In2YKI5Cl [No. 1]
functional: PBEsol
bulk modulus: 12 GPa

ordered ZnS0.8Te0.2 [No. 44]
functional: PBEsol
bulk modulus: 71 GPa

ordered In0.25Ga0.5Al0.25Sb [No. 156]
functional: PBEsol
bulk modulus: 48 GPa

GaZnIr2 [No. 123]
functional: PBEsol
bulk modulus: 244 GPa

Ca2SiO4 [Fddd]
functional: HSE06
bulk modulus: 105 GPa
expt.: Ca2SiO4 (P21/c): bulk modulus 103 GPa (powder)

HgBe2SSe2 [No. 36]
functional: PET-MAD-S 1.6 (machine-learned potential)
bulk modulus: 70 GPa

AgRuMo6 [No. 200]
functional: PET-OMat-S (machine-learned potential)
bulk modulus: 234 GPa

Ni3Ir3CrV [No. 187]
functional: PBEsol
bulk modulus: 290 GPa

Sn2GaLa2Ge [No. 187]
functional: PBEsol
bulk modulus: 62 GPa

ordered In0.75Ga0.25Sb [No. 115]
functional: PET-OMat-S (machine-learned potential)
bulk modulus: 38 GPa

ordered In0.6Al0.4P0.8Sb0.2 [No. 44]
functional: PET-OMAD-S (machine-learned potential)
bulk modulus: 65 GPa

GaY2Lu3N6 [No. 187]
functional: PBEsol
bulk modulus: 144 GPa